{"formula": "tristrontium silicate (Sr₃SiO₅)", "sg": "P4/ncc", "xc": "M08-SO", "computed widest DOS gap near the Fermi level EF [eV]": 7.635, "computed highest occupied to lowest unoccupied eigenvalue gap [eV]": 7.635}
{"formula": "KCd₂Zn₂As₃(112̄0) slab", "sg": "R3̄m", "case": "6.3 Å thick", "xc": "hybrid DFT (HSE06)", "average nearest-neighbor distance ⟨dNN⟩ [angstrom]": 2.625, "film thickness (nucleus to nucleus) [angstrom]": 4.906, "shortest interatomic distance [angstrom]": 2.370}
{"formula": "La₃AlN", "sg": "R3̄m", "case": "sulfur dopant on a nitrogen site (S(N)), 1 of 7 replaced", "xc": "DFT (PBEsol)", "ΔE_sub [eV]": -0.14}
{"formula": "CaN₆", "sg": "Fddd", "lab value": "bulk modulus 31 GPa", "xc": "PET-OMAD-S (machine-learned potential)", "incompressibility [GPa]": 47}
{"formula": "FeZn₆", "sg": "Fm3̄m", "case": "manganese dopant on an iron site (Mn(Fe)), 1 of 4 replaced", "xc": "PBEsol+DMFT", "largest persistent d-electron local moment in the paramagnet [Bohr magnetons]": 0.917, "largest instantaneous d-shell magnetic moment [Bohr magnetons]": 2.170}
{"formula": "Sr4SeTe3", "sg": "Cmmm", "xc": "hybrid DFT (HSE06)", "mean atomic volume [Å3/atom]": 35.9}
{"formula": "Sr₂ZnPAs(110) slab", "sg": "Cmc2₁", "case": "12.2 Å thick", "xc": "optB88-vdW", "ionization potential (IP) [eV]": 2.97}
{"formula": "ZrRhAs", "sg": "F4̄3m", "case": "neutral arsenic-site vacancy (V(As)), 24-atom supercell, elemental reference states", "xc": "DFT (PBEsol)", "ΔEf [eV]": 4.78}
{"formula": "SrCaNiZn", "sg": "R3m", "case": "neutral zinc-site vacancy (V(Zn)), 28-atom supercell", "xc": "DFT (r2SCAN)", "average DOS within approximately ±0.4 eV of the Fermi level [states/eV per atom]": 0.643}
{"formula": "Nb₂IrPd", "case": "thin film exposing the (110) face, thickness of about 8 Å, with substitution of the outermost Nb by V", "xc": "hybrid DFT (HSE06)", "computed bandgap [eV]": 0.00}
{"formula": "La438 (La₄Ni₃O₈)", "sg": "I4/mmm", "xc": "DFT (r2SCAN)", "average DOS within approximately ±0.4 eV of the Fermi level [states/eV per atom]": 0.192, "DOS spin polarization near EF [%]": -31.04, "largest on-site spin moment [Bohr magnetons]": 0.740}
{"formula": "Y₃Zn₂Al₃(010) slab", "sg": "Cmcm", "case": "10.5 Å thick", "xc": "DFT (r2SCAN)", "surface formation energy [J/m^2]": 1.02}
{"formula": "MnRuFeGa", "sg": "R3m", "case": "neutral Fe-on-Ga antisite, 32-atom cell, from the pure elements", "xc": "SevenNet-l3i5 (machine-learned potential)", "ΔEf [eV]": 0.89}
{"formula": "InBiSe₂(101̄0) slab", "sg": "R3̄m", "case": "11.0 Å thick", "xc": "hybrid DFT (HSE06)", "computed bandgap [eV]": 0.56}
{"formula": "PdNi7", "sg": "Fm-3m", "case": "neutral Pd-on-Ni antisite (next to 12 Ni), 32-atom cell, Ni-rich", "xc": "DFT (r2SCAN)", "ΔEf [eV]": -0.31}
{"formula": "Al₅NAs₄", "sg": "Cm", "xc": "DFT (LDA)", "remark": "doubtful", "directional harmonic mean hole mass ⟨1/mh*⟩⁻¹ [m_0]": 0.451}
{"formula": "cubic pyrochlore calcium pyroniobate", "case": "barium dopant on a niobium site (Ba(Nb)), 1 of 8 replaced", "xc": "DFT (PBEsol)", "ΔE_sub [eV]": 7.59}
{"formula": "Na₃TeF", "sg": "Pm3̄m", "case": "sulfur dopant on a tellurium site (S(Te)), 1 of 8 replaced", "xc": "PBEsol+D3", "remark": "doubtful: it includes the strain energy of another functional's geometry", "ΔE_sub [eV]": -0.34}
{"formula": "Nb₃Se₄", "sg": "P6₃/m", "lab value": "a = 10.007, c = 3.467 Å (diffraction)", "xc": "DFT (r2SCAN)", "a [angstrom]": 10.13, "c [angstrom]": 3.473}
{"formula": "α-VIr(100) slab", "sg": "Cmmm", "case": "11.5 Å thick", "xc": "DFT (LDA)", "remark": "doubtful: it includes the strain energy of another functional's geometry", "surface formation energy [J/m^2]": 3.80}
{"formula": "MgPtPd₂", "sg": "P4/mmm", "case": "zinc dopant on a palladium site (Zn(Pd)), 1 of 16 replaced", "xc": "DFT (r2SCAN)", "a [angstrom]": 3.929, "c [angstrom]": 3.920, "mean dopant-site bond length (CN = 12) [angstrom]": 2.755, "change in cell volume per atom [%]": -0.342}
{"formula": "zirconium diiodide (ZrI₂)", "case": "sulfur dopant on an iodine site (S(I)) (site 1 of 2) in a sheet, 1 of 24 replaced", "xc": "DFT (PBEsol)", "computed widest DOS gap near the Fermi level EF [eV]": 0.207, "computed highest occupied to lowest unoccupied eigenvalue gap [eV]": 0.207}
{"formula": "delafossite LaCuO₂", "sg": "R3̄m", "case": "tungsten dopant on a lanthanum site (W(La)), 1 of 8 replaced", "xc": "DFT (PBEsol)", "remark": "doubtful: the moment doesn't fit the electron count, so bands are partly filled on this k-mesh", "computed widest DOS gap near the Fermi level EF [eV]": 1.349, "computed highest occupied to lowest unoccupied eigenvalue gap [eV]": 0.000}
{"formula": "CaZnGe", "sg": "P6₃/mmc", "case": "neutral germanium-site vacancy (V(Ge)), 24-atom supercell", "xc": "vdW-DF3-opt2", "average DOS within approximately ±0.4 eV of the Fermi level [states/eV per atom]": 0.360}